Calculated properties

According to DFT (PBEsol), As_Ge in tetragonal ordered Mn2FeGe0.5Si0.5 in P-4m2 (substitution level 1/4) (remark: doubtful) has a density of electronic states g(E) within roughly 0.4 eV on either side of the Fermi level of 0.602 states/eV per atom, a spin polarization near the Fermi level of 64.09 %, a net spin magnetisation per cell of 17.08 μB and a highest spin magnetic moment among all atomic sites of 2.371 μB.
At the r2SCAN meta-GGA level, TiO2(B) shows a cell volume per atom of 12.0 Å3/atom. As measured, TiO2 (P42/mnm) has a volume of 10.41 Å³/atom (diffraction).
At the r2SCAN meta-GGA level, monoclinic TeOSe in P2_1/m shows a computed band gap of 1.68 eV.
According to r2SCAN meta-GGA, a (0 0 1)-oriented surface of tetragonal Ti4O5 (titanium oxide) in I4/m (8.3 Å thick film) has an average nearest-neighbor distance of 2.024 Å, a height difference between the highest and lowest nuclei in the film of 6.579 Å and a min. internuclear distance of 2.006 Å.
According to optPBE-vdW, In_Pd (11-fold site) in trigonal Pd2Ge (palladium germanide) in P31m (substitution level 1/18) has a density of electronic states g(E) within roughly 0.4 eV on either side of the Fermi level of 0.227 states/eV per atom.
According to r2SCAN meta-GGA, cubic Pt7Cu intermetallic in Fm-3m has a density of electronic states g(E) within roughly 0.4 eV on either side of the Fermi level of 1.119 states/eV per atom.
At the DFT (PBEsol) level, Hf substituting for Ti in Ti2GaN in P63/mmc (1 in 16) shows a density of electronic states g(E) within roughly 0.4 eV on either side of the Fermi level of 0.427 states/eV per atom.
At the BEEF-vdW level, neutral H_i in tetragonal La2IrPt3Ga4 intermetallic in P-4m2 (30-atom supercell, referenced to the pure elements) (remark: doubtful: it includes the strain energy of another functional's geometry) shows an E_f of 0.31 eV.
At the HISS level, tetragonal ordered Mg0.25Zn0.75Se in I-42m shows a computed widest DOS gap near the Fermi level E_F of 3.135 eV and a computed E_LUMO − E_HOMO of 3.135 eV.
At the DFT-LDA level, neutral Vac_Ga (site 4 of 7) in monoclinic Ga7PAs6 in Cm (42-atom supercell, referenced to the pure elements) (remark: doubtful: it includes the strain energy of another functional's geometry) shows an E_f of 3.31 eV.
At the DFT (PBEsol) level, a (1 1 0)-oriented surface of tetragonal TiCo2Al3 intermetallic in P4/mmm (6.0 Å thick film) shows a surface energy σ of 2.24 J/m^2.
At the DFT-LDA level, a (0 1 0)-oriented monoclinic Cd2OS surface in Cm (7.7 Å thick film) shows a computed direct band gap of 1.029 eV.